When WMoSi4 in P2 (-2.4% biaxial strain in the (001) plane, other dimensions held) is calculated with DFT-PBEsol, the mean distance to the nearest neighbour is 2.500 Å, the shortest distance from Si to its first shell of neighbours is 2.490 Å and the longest distance from Si to its first shell of neighbours is 2.676 Å. When tetragonal BaC2 in I4/mmm is calculated with rSCAN (remark: without LO-TO splitting), the top optical phonon is 1903 cm⁻¹. In the lab, BaC2 (I4/mmm) shows a highest zone-centre phonon of 1832 cm⁻¹ (powder). We ran PBE+D3(BJ) on SrPbSiGeO6 in Pmmm (+3% biaxial strain in the (001) plane) and found that its energy relative to the unstrained cell is 23.78 meV/atom and its mean in-plane stress, positive in tension is 10.95 GPa. We ran PBE+D3(BJ) on TlGaSeTe in P-6m2 and found that its volume is 30.5 Å³ per atom. We ran DFT-PBEsol on SnSiO4 in P21 and found that its mean distance from the Sn site to its 4 nearest neighbours is 2.012 Å. When MnFe3Pd4 in I4/mmm is calculated with DFT-PBE, the volume is 14.1 Å³ per atom. When boron nitride in Fmm2 (+1% uniaxial strain along [010]) is calculated with GFN1-xTB (tight binding), the lowest optical phonon at the zone centre (negative if imaginary) is 635.8 cm⁻¹. When RuAsP in Pmn21 is calculated with DFT-PBE, the energy of formation is -0.49 eV per atom. We ran AM05 on Ge2Pb3C3Sn2 in R3m and found that its volume is 22.0 Å³ per atom. We ran DFT-PBEsol on a 2D slab of InGaS2 (-1% biaxial strain in its plane) and found that its energy relative to the unstrained cell is 2.135 meV/atom and its mean in-plane stress, positive in tension is -0.977 N/m. When ZrSnO4 in C2 is calculated with SevenNet-0 (machine-learned potential), the volume is 26.6 Å³ per atom. We ran DFT-PBEsol on calcium chloride in Fm-3m (+3.38% shear strain between [110] and [001]) (remark: without LO-TO splitting) and found that its top optical phonon is 195 cm⁻¹. We ran PW91 on TiTaNb5N7 in I4mm (at 8 GPa) and found that its volume is 10.5 Å³ per atom. We ran DFT (r2SCAN) on WMo in Ama2 (-1.2% uniaxial strain along [010]) and found that its computed band gap is 0.00 eV. We ran DFT-PBEsol on ScInN2 in P4/mmm and found that its energy of formation is -0.89 eV per atom. We ran PBE0 on Ba3SnTi2O9 in P4/mmm (at 16 GPa) and found that its computed smallest direct gap is 4.167 eV.